DFT results

| Formula | Symmetry | System | experiment | Theory | Volume [Å³ per atom] |
|---|---|---|---|---|---|
| Au2P3 | C2/m | -0.8% uniaxial strain along [010] | unstrained Au2P3 (C2/m): volume = 18.77 Å³/atom (diffraction) | PBEsol | 18.7 |
| sodium silicide | C2/c | - | volume = 24.23 Å³/atom (293 K, diffraction) | PBEsol | 23.0 |
| Ni6GeSi5 | Pmm2 | -3.6% biaxial strain in the (001) plane | - | PBEsol | 11.1 |
| Si2N2O | Cmc21 | -1.2% biaxial strain in the (010) plane | unstrained Si2N2O (Cmc21): volume = 11.76 Å³/atom (diffraction) | PBE | 12.1 |
| hexagonal-diamond Ge | P63/mmc | +3% uniaxial strain along [11-20] | unstrained Ge (Fd-3m): volume = 22.63 Å³/atom (298 K, diffraction) | PET-OMAD-S (machine-learned potential) | 23.2 |
| Nb5N6 | P63/mcm | -1.5% biaxial strain in the (11-20) plane | unstrained Nb5N6 (P63/mcm): volume = 11.02 Å³/atom (diffraction) | PET-OMat-S (machine-learned potential) | 11.2 |
| ordered InP0.5Sb0.5 | R3m | - | - | PBEsol | 29.7 |
| Pd2Ga | P-62m | - | Pd2Ga (Pnma): volume = 14.54 Å³/atom (diffraction) | PET-OMat-S (machine-learned potential) | 15.1 |
| barium indium niobate | Fm-3m | - | - | BLYP | 15.2 |
| tantalum monocarbide | P-62m | - | TaC (Fm-3m): volume = 11.04 Å³/atom (diffraction) | PBEsol | 11.9 |
| YbTiWO6 | P4mm | - | - | PBEsol | 12.5 |
| scandium aluminate | P4/mbm | - | ScAlO3 (Pnma): volume = 9.30 Å³/atom (283 K, diffraction) | rigid-ion Morse (force field) | 9.9 |